DFT results

Compound	Symmetry	Case	Method	Remark	Result	experimental value
V2ZrS4Te2	P-3m1	-	rev-vdW-DF2	-	magnetic moment 0.23 μ_B/atom	-
La4AsS3	R-3m	-	DFT (r2SCAN)	-	density 5.691 g/cm3; mean NN distance 2.973 Å; length of lattice vector a 4.224 Å; c 41.17 Å; avg. NN distance at the S site (6 neighbors) 2.971 Å	-
rock-salt GaTe	-	at a pressure of 2 GPa	DFT-PBEsol	-	calculated band-gap energy 0.00 eV	GaTe (layered, C2/m) at ambient pressure: band gap 1.8 eV (0 K)
petzite Ag3AuTe2	-	-	DFT (r2SCAN)	-	atomic volume 23.9 Å³/atom	volume 23.37 Å³/atom (diffraction)
intermetallic CuRuAl12	R-3	-	TM	-	calculated band-gap energy 0.00 eV	-
intermetallic RuNiPtIn	F-43m	-	MACE-MPA-0 (machine-learned potential)	without LO-TO splitting	highest Γ-point phonon frequency 180 cm^-1	-
intermetallic Pt3Cu4Sn	C2/m	lattice parameters set to Pt3Pd4Sn values	DFT (r2SCAN)	-	mean NN distance 2.692 Å; avg. NN distance at the Cu site (12 neighbors) 2.806 Å	-
Sn2Ge3C	Cm	-	vdW-DF3-opt2	-	D(E) averaged from about 0.2 eV below to about 0.2 eV above E_F 0.067 states/eV per atom	-
In4SnS4 (indium tin sulfide)	Pa-3	-	HSEsol	-	electron band mass 0.17 mₑ	-
Sb2Al3PAs4	Imm2	-	DFT (r2SCAN)	-	ΔH_f -0.11 eV atom⁻¹	-
InGa7Se7S	P3m1	(0001)-plane biaxial strain: +2%	PBEsol+D3(BJ)	-	directional harmonic mean hole mass ⟨1/m_h*⟩⁻¹ 0.189 mₑ	-
zinc-blende SiGe	F-43m	-	WC	-	directional harmonic mean hole mass ⟨1/m_h*⟩⁻¹ 0.144 mₑ	-
PtCo3Al4	P4/mmm	-	DFT-PBEsol	-	ΔH_f -0.70 eV atom⁻¹	-
intermetallic Sc3RuIr2Al3	P-62m	-	DFT-PBEsol	-	atomic volume 16.4 Å³/atom	-
Na4CdAs2 (sodium cadmium arsenide)	R-3m	-	DFT-PBEsol	without LO-TO splitting	highest Γ-point phonon frequency 260 cm^-1	-
Na2MgZrSeS3	Pm	-	PET-MAD-S 1.6 (machine-learned potential)	-	ΔH_f -1.68 eV atom⁻¹	-
VO2 (vanadium oxide)	P2_1/c	-	DFT (LDA)	-	D(E) averaged from about 0.4 eV below to about 0.4 eV above E_F 0.538 states/eV per atom; electron spin polarization in an energy window around E_F 57.28 %; maximum site-projected spin moment 0.784 Bohr magnetons	-
Sc5BiSiSe3S2	Cm	-	optB88-vdW	-	D(E) averaged from about 0.4 eV below to about 0.4 eV above E_F 0.369 states/eV per atom	-
intermetallic V11Cr	Cmmm	-	PET-OMat-S (machine-learned potential)	-	lowest Γ-point phonon frequency excluding acoustic modes (imaginary reported as negative) 130.2 cm^-1	-
intermetallic RuCo8	I4/mmm	-	DFT (r2SCAN)	-	magnetic moment 1.83 μ_B/atom	-
InGaAs2 (indium gallium arsenide)	R-3m	-	revTPSS	-	D(E) averaged from about 0.2 eV below to about 0.2 eV above E_F 0.549 states/eV per atom; mean Fermi speed 7.695 10⁵ m/s	-
NbSnS3Se	P3m1	-	r²SCAN+rVV10	-	density 4.886 g/cm3; mean NN distance 2.543 Å; length of lattice vector a 3.557 Å; c 12.00 Å; avg. NN distance at the Sn site (6 neighbors) 2.545 Å	-
UMn2Ge2 (uranium manganese germanide)	I4/mmm	-	DFT-PBEsol	-	atomic volume 15.8 Å³/atom	volume 17.12 Å³/atom (diffraction)
Pb3HgZn3S7 (lead mercury zinc sulfide)	R3m	-	DFT (LDA)	-	ΔH_f -0.48 eV atom⁻¹	-